DFT results

crystal & symmetry & system & functional & remark & result & experiment \\
\hline
Ba4LaRu3O12 & R-3m & - & MS-B86bl & not the ground state & mean density of states in a window of roughly ±0.4 eV centred on EF 0.385 states/eV per atom; spin polarisation in the vicinity of the Fermi level -29.76 %; highest spin moment of any atom 1.400 μB & - \\
InGaN2 & Cm & - & r²SCAN+rVV10 & - & calculated largest Eg near the Fermi energy 0.784 eV; calculated gap between the highest occupied and lowest unoccupied levels 0.784 eV & In0.5Ga0.5N (alloy, wurtzite, P63mc): band gap 1.75 eV (film, 295 K, optical absorption) \\
KAg2PSe4 & I-42m & (1 0 0) facet, 3.4 Å thick film & r²SCAN & - & surface energy γ 0.19 J m-2 & - \\
Ir2Pt & Cmcm & (0 0 1) facet, 9.6 Å thick film & GGA-PBEsol & - & surface energy γ 2.91 J m-2 & - \\
AgIn & P6/mmm & (10-10) facet, 8.2 Å thick film & GGA-PBEsol & - & surface energy γ 0.58 J m-2 & - \\
Hf2Ti2GeSi7 & C2 & As replacing Ge (AsGe), 1/4 substitution & r²SCAN+D3(BJ) & - & mean density of states in a window of roughly ±0.4 eV centred on EF 0.295 states/eV per atom & - \\
FeCu2Al4 & R-3m & (0001) facet, 19.7 Å thick film & GGA-PBEsol & - & work function Φ 4.32 eV & - \\
NbMo15 & Pm-3m & neutral Mo vacancy (site 3 of 4), 32-atom cell & r²SCAN & - & mean density of states in a window of roughly ±0.4 eV centred on EF 0.586 states/eV per atom & - \\